DFT results

Experiment gives MgGeO3 (C2/c) a volume of 10.88 Å³/atom (293 K, diffraction). perovskite MgGeO3 was studied in rigid-ion Morse (force field), where its mean atomic volume equals 9.4 Å³ per atom.
Within r²SCAN, a neutral Ti-on-Cd antisite in CdMnTi2O6 (Pc) (40-atom cell, from the pure elements) (remark: not the ground state; doubtful: it includes the strain energy of another functional's geometry) is found to have an energy of formation of -2.80 eV.
Within r²SCAN, CdBe4S3Se2 (R3m) is found to have an a-axis lattice constant of 3.643 angstrom, a lattice parameter c of 45.81 angstrom, a ρ of 3.808 g cm⁻³, a mean nearest-neighbour (NN) spacing of 2.186 angstrom and a min. internuclear distance of 2.073 angstrom.
Experimentally, SiO2 (amorphous) has an electron affinity of 0.9 eV (298 K). Within r²SCAN, a (0001) slab of alpha-quartz SiO2 (12.7 Å thick layer) is found to have an electron affinity of 4.34 eV.
Y3ScSi6N8O6 (Cm) was studied in PBEsol (remark: doubtful: the cell and its end members may not have kept one structure), where its mixing energy relative to Y2Si3N4O3 and Sc2Si3N4O3 in the P-421m structure equals 1.167 meV per atom.
Within PET-MAD-S 1.6 (machine-learned potential), a neutral Sb vacancy (site 6 of 6) in In3GaAl2Sb6 (Cm) (36-atom cell, from the pure elements) is found to have an energy of formation of 3.27 eV.
A (100) slab of PdPtS2 (P2/m) (21.4 Å thick layer) was studied in HSEsol (remark: doubtful: the step to a band edge, which was taken from another method's bands, may not hold here), where its calculated electronic band gap equals 1.10 eV.
The (11-20) surface of GaAlN2 (P3m1) (9.4 Å film) was studied in PBEsol, where its γ_surf equals 2.12 J/m^2.